Benchmark for antiperovskite Co3SnC

Lattice constant a. Calculations give 3.791 Å with GGA-PBEsol, 3.825 Å with r²SCAN and 3.841 Å with GGA-PBE. Measurements give 3.812 Å (298 K, powder X-ray diffraction).